DFT results

Rh2SrB2N (I4/mmm)
functional: SevenNet-0 (machine-learned potential)
remark: without LO-TO splitting
top optical phonon: 786 cm⁻¹

Mn2CuAs2O8 (P-1)
functional: PBEsol
remark: without LO-TO splitting
top optical phonon: 802 cm⁻¹

Al2Ru3W (P4/mmm), (100) in-plane biaxial strain of +2%, no out-of-plane cell relaxation
functional: r2SCAN
remark: without LO-TO splitting
top optical phonon: 335 cm⁻¹

lime (CaO), (111) in-plane biaxial strain of +0.8%
functional: LDA
remark: without LO-TO splitting
top optical phonon: 284 cm⁻¹
experiment: unstrained CaO (Fm-3m): highest zone-centre phonon 311 cm⁻¹

GeSe2 (P63mc), using the SnSe2 cell parameters
functional: optB88-vdW
remark: without LO-TO splitting
top optical phonon: 235 cm⁻¹

InSrRb2 (P4/mmm)
functional: rev-vdW-DF2
remark: without LO-TO splitting
top optical phonon: 79 cm⁻¹

La4Si3GeO14 (Pm), using the Y4Si3GeO14 cell parameters
functional: PBEsol
remark: without LO-TO splitting
top optical phonon: 1049 cm⁻¹

RhMnHf2 (P4/mmm)
functional: r2SCAN
remark: without LO-TO splitting
top optical phonon: 246 cm⁻¹

Au3Nb (P4/nmm)
functional: r2SCAN
remark: without LO-TO splitting
top optical phonon: 172 cm⁻¹

ZnHgSe2 (I-42d)
functional: PET-OMAD-S (machine-learned potential)
remark: without LO-TO splitting
top optical phonon: 218 cm⁻¹

ZB InP, (110) in-plane biaxial strain of -2%
functional: GFN1-xTB (tight binding)
remark: without LO-TO splitting
top optical phonon: 348 cm⁻¹
experiment: unstrained InP (zinc blende (B3), F-43m): highest zone-centre phonon 306.9 cm⁻¹ (confocal micro-Raman)

CsNa2LaCl6 (R3)
functional: r2SCAN+D3(BJ)-ATM
remark: without LO-TO splitting
top optical phonon: 249 cm⁻¹

Li2KSb (Pmmn)
functional: PET-OMAD-S+D3(BJ) (machine-learned potential)
remark: without LO-TO splitting
top optical phonon: 412 cm⁻¹

Zn3CdTe4 (R3m), uniaxial strain ε = +4.5% along [11-20]
functional: r2SCAN
remark: without LO-TO splitting
top optical phonon: 191 cm⁻¹

Ba3B2Ti3O12 (P-62m), (0001) in-plane biaxial strain of +1.6%, no out-of-plane cell relaxation
functional: PBEsol
remark: without LO-TO splitting
top optical phonon: 1278 cm⁻¹

L12 Pd3Ti
functional: CHGNet 0.3.0 (machine-learned potential)
remark: without LO-TO splitting
top optical phonon: 155 cm⁻¹

AlGa2Fe3 (P4/mmm)
functional: BEEF-vdW
remark: without LO-TO splitting
top optical phonon: 313 cm⁻¹

SrBaNa2P2 (P-4m2)
functional: N12
remark: without LO-TO splitting
top optical phonon: 225 cm⁻¹

CdRh2Pt (Cmmm)
functional: PBEsol
remark: without LO-TO splitting
top optical phonon: 240 cm⁻¹

Pd3NaB (P6/mmm)
functional: HSE06
remark: without LO-TO splitting
top optical phonon: 590 cm⁻¹

TiCdBaSe4 (P4/nbm), using the BaZnTiSe4 cell parameters
functional: PBEsol
remark: without LO-TO splitting
top optical phonon: 347 cm⁻¹

PbMn3 (P63/mmc)
functional: PBEsol
remark: without LO-TO splitting
top optical phonon: 253 cm⁻¹

Au4PdSr (P-6m2)
functional: HSE06
remark: without LO-TO splitting
top optical phonon: 181 cm⁻¹

CaB2SiO6 (R-3)
functional: PET-MAD-S 1.6 (machine-learned potential)
remark: without LO-TO splitting
top optical phonon: 1243 cm⁻¹